Task: estimate the HSE06 result for tetragonal Nb2RhV [#123].
Answer: DOS within ~0.2 eV of E_F 0.618 states/eV per atom and average Fermi velocity 3.697 10⁵ m/s

Q: What does HSE06 give for tetragonal BCo2LaSn2 [#123] (fixed LaCo2Ga2B cell)?
A: The computed band gap is 0.00 eV.

Task: estimate the WC result for monoclinic Al7Cu [#12].
Answer: DOS within ~0.2 eV of E_F 0.373 states/eV per atom

Task: estimate the PET-OMAD-S (machine-learned potential) result for Hg2Zn3S2Te3 [R3m].
Answer: C44 15.89 GPa, Poisson's ratio ν_H in the Hill approximation 0.339, speed of sound (longitudinal, polycrystalline) 3.406 km s⁻¹, transverse acoustic velocity v_T in polycrystalline form 1.682 km s⁻¹ and Debye temperature from elastic constants 187.8 K

Q: What does HISS give for tetragonal MnTa2 [#140] (remark: doubtful)?
A: The incompressibility is 161 GPa.

Task: estimate the r²SCAN+SOC result for orthorhombic Pd2V [#71] ([001] axis strained uniaxially by -2.4%).
Answer: V/N 14.0 Å^3/atom
Experiment gives unstrained Pd2V (Immm) a volume of 14.18 Å³/atom (diffraction).

Q: What does HSE12 give for SrAuCuGe2 [I-4m2] (+0.75% biaxial strain in the (001) plane)?
A: The minimum optical phonon frequency ω_min at the Γ point (imaginary modes negative) is 40.50 1/cm.

Task: estimate the PBEsol result for trigonal Mn2O6Ti [#162] (remark: not the ground state; doubtful).
Answer: electron effective mass m* 2.65 m0

Task: estimate the r²SCAN result for rhombohedral In2Te [#166] (under an applied pressure of 6 GPa) (remark: without LO-TO splitting).
Answer: highest phonon wavenumber at q = 0 (without LO–TO splitting) 153 1/cm

Task: estimate the PET-OMat-S (machine-learned potential) result for orthorhombic Ag4YZr [#65] (remark: without LO-TO splitting).
Answer: highest phonon wavenumber at q = 0 (without LO–TO splitting) 173 1/cm

Q: What does HSE06 give for trigonal Cd2MgSSe2 [#156]?
A: The computed lowest direct bandgap is 1.780 eV.

Q: What does PBEsol give for rhombohedral AlAs4Ga4P [#160] (-2.25% biaxial (0001) strain at constant perpendicular cell length)?
A: The strain energy is 13.54 meV/atom and the half-trace of the in-plane stress tensor (compression negative) is -4.571 GPa.